DFT results

According to r²SCAN, Ni6Lu3Si2 [Im-3m] has a 400–700 nm absorption cross section per volume of a sphere in water in the small-particle limit of 18 μm²/μm³ and a 700–1350 nm absorption cross section per volume of a sphere in water in the small-particle limit of 3.9 μm²/μm³.

According to r2SCAN+rVV10, Ti2SbSe2 [R-3m] has a D(EF) of 0.89 per eV per atom.

According to r²SCAN, Ca2Pd3As [R-3m] has a reflectance at 450 nm of 54 %, a reflectance at 550 nm of 56 %, a reflectance at 633 nm of 54 % and a reflectance at 650 nm of 55 %.

According to r2SCAN shifted to the HSE06 gap, K2Li12Te7 [P-3] has a refractive index in the long-wavelength limit of 2.25, an ε_inf of 5.07, a refractive index n (λ = 589 nm) of 2.39, an optical anisotropy Δn in the long-wavelength limit of 0.001, an optical birefringence at 589 nm of 0.000 and a V-number of 12.

According to r²SCAN, LaCu6Al6 [Immm] has a reflectance at 450 nm of 61 %, a reflectance at 550 nm of 58 %, a reflectance at 633 nm of 58 % and a reflectance at 650 nm of 58 %.

According to r2SCAN+rVV10, Sn2Ba6NS [Fm-3m] has a color coordinate L* of 67, an a* of -2, a b* coordinate in CIELAB colour space of -5 and a C* value in CIELAB color space of 6.

At the r²SCAN level, Ni2Mg5Y4 [P2/m] shows a Vzz(Ni) of 5.38 ×10²¹ V/m², an asymmetry parameter of the electric field gradient at Ni of 0.07, a magnitude of e²qQ/h at the Ni site of 21.1 MHz and a highest Ni NQR frequency of 10.5 MHz.

At the r2SCAN+U level, Co3VP4O16 [Pm] shows a magnetic moment on the vanadium atom of -0.79 μ_B.

At the r2SCAN+rVV10 shifted to the HSE06 gap level, CaGa2Cl8 [C2/m] shows a threshold energy for direct absorption of 1 per micrometer of 5.71 eV, a calculated absorption threshold measured from the band-gap energy of 0.08 eV, a threshold energy for direct absorption of 10 per micrometer of 6.39 eV, an absorption coefficient at 589 nm from direct transitions of 0.00 per μm and an ideal solar conversion efficiency of a 0.5 micron thick PV cell without phonon-assisted absorption of 0.0 %.

At the r²SCAN level, Bi2Pd2Te [Cmc21] shows a per-atom electron population of the occupied Pd(4d) states of 9.3, a centre of gravity of the occupied Pd 4d states with respect to the Fermi energy of -3.15 eV, a per-atom electron population of the occupied Bi(6s) states of 1.9, a centre of gravity of the occupied Bi 6s states with respect to the Fermi energy of -10.94 eV, a per-atom electron population of the occupied Bi(6p) states of 3.0 and a centre of gravity of the occupied Bi 6p states with respect to the Fermi energy of -3.17 eV.

According to r2SCAN+rVV10, Fr2NaTlI6 [Fm-3m] has a Vzz(Fr) of 0.00 ×10²¹ V/m², a Vzz(Na) of 0.00 ×10²¹ V/m², a Vzz(Tl) of 0.00 ×10²¹ V/m², a Vzz(I) of 44.2 ×10²¹ V/m², an asymmetry parameter of the electric field gradient at I of 0.00 and a magnitude of e²qQ/h at the I site of 736 MHz.

According to r²SCAN, FrBO2 [R-3c] has a volume of 20 Å^3/atom.

At the r²SCAN level, Al8Mn4U [I4/mmm] shows a volume of 16 Å^3/atom. In the lab, Al8Mn4U (I4/mmm) shows a volume of 15.17 Å³/atom (diffraction).

According to r²SCAN, Ga11CuLa [C2/m] has a D(EF) of 0.39 per eV per atom.

According to r2SCAN+U, K2FeH3P2O8F2 [P21] has a calculated band-gap energy of 3.1 eV.

At the r2SCAN shifted to the HSE06 gap level, Nb-1212 (NbCu2GdSr2O8) [I4/mcm] shows a n(E ⊥ c) at 589 nm of 2.50 and a nc(589 nm) of 2.13.

According to r²SCAN, Ca2PdAlO6 [P21/c] has a 400–700 nm absorption cross section per volume of a sphere in water in the small-particle limit of 6.7 μm²/μm³ and a 700–1350 nm absorption cross section per volume of a sphere in water in the small-particle limit of 4.0 μm²/μm³.

At the r²SCAN level, AlIrRuHf [F-43m] shows a ∂Eg/∂p of 6.1 meV/GPa, a calculated V(dE_g/dV) of -1.41 eV, a calculated change in the smallest direct energy gap per unit volumetric strain of -1.60 eV and an inverse volume compressibility of 230 GPa.

According to r²SCAN, CuAu-type InMg has a shear modulus of 19.2 GPa, an E of 50.8 GPa, a Poisson ratio of 0.32, a calculated density of 5.09 g/cm³, an inverse volume compressibility of 47.3 GPa and a universal elastic anisotropy (AU) of 0.47.

According to r2SCAN+rVV10, Gd2NBr3 [P-1] has a per-atom electron population of the occupied Gd(5d) states of 1.6, a normalized first moment of the occupied Gd 5d projected density of states about the VBM of -2.24 eV, a per-atom electron population of the occupied Gd(4f) states of 7.1, a normalized first moment of the occupied Gd 4f projected density of states about the VBM of -3.53 eV, a per-atom electron population of the occupied N(2p) states of 4.0 and a normalized first moment of the occupied N 2p projected density of states about the VBM of -1.07 eV.

At the r2SCAN+rVV10 level, CoNiSe2 [P-4m2] shows a mean Bader atomic volume of nickel of 12.2 Å^3, a mean Bader atomic volume of cobalt of 11.6 Å^3 and a mean Bader atomic volume of selenium of 24.8 Å^3.

According to r²SCAN, SnGaPt2 [P-6m2] has a per-atom electron population of the occupied Sn(5s) states of 1.4, a centre of gravity of the occupied Sn 5s states with respect to the Fermi energy of -7.84 eV, a per-atom electron population of the occupied Sn(5p) states of 2.4 and a centre of gravity of the occupied Sn 5p states with respect to the Fermi energy of -4.09 eV.

According to r2SCAN+rVV10, Dy4Te3S4 [C2/m] has a mean Bader atomic volume of dysprosium of 16.2 Å^3, a mean Bader atomic volume of tellurium of 41.0 Å^3 and a mean Bader atomic volume of sulfur of 27.9 Å^3.

According to r²SCAN, TiPd9Zn2 [P4/mmm] has a reflectance dip wavelength of 460 nm and a dip reflectance of 58 %.

At the r2SCAN+U level, EuCrF6 [Fm-3m] shows an energy above the ground-state hull of 59 meV/atom and a calculated density of 3.73 g/cm³.

According to HSE, Mn5NiBr12 [C2/m] has a largest unsigned sphere-projected magnetic moment among manganese sites of 4.56 μ_B and a largest unsigned sphere-projected magnetic moment among nickel sites of 1.65 μ_B.

According to r²SCAN, Rh6SrGeAs3 [P-6m2] has a volume of 16 Å^3/atom.

At the r²SCAN level, Zn2HgRb3F9 [P-3m1] shows an energy separation between the two highest valence bands of 0.00 eV.

According to r²SCAN, CaPt4Sb2 [P42/mnm] has a reflectance at 450 nm of 45 %, a reflectance at 550 nm of 53 %, a reflectance at 633 nm of 51 % and a reflectance at 650 nm of 52 %.

At the r²SCAN level, Sc2CoRh [Fm-3m] shows a plasma energy of 3.98 eV, an rms electron group velocity at EF of 6.05 ×10⁵ m/s and a ρ0 × λ of 19.4 ×10⁻¹⁶ Ω m².

At the r²SCAN level, HfNi6Ga [P4/mmm] shows an interband imaginary permittivity ε″ at 0.5 eV of 22, an interband imaginary permittivity ε″ at 0.75 eV of 35, an interband imaginary permittivity ε″ at 1 eV of 43, an interband imaginary permittivity ε″ at 1.25 eV of 47, an interband imaginary permittivity ε″ at 1.5 eV of 45 and an interband imaginary permittivity ε″ at 2 eV of 33.

At the r²SCAN level, Nb2TiGe [Cmcm] shows an elastic constant C11 of 203 GPa, an elastic constant C12 of 85.3 GPa, an elastic constant C13 of 149 GPa, an elastic constant C22 of 306 GPa, an elastic constant C23 of 104 GPa and an elastic constant C33 of 223 GPa.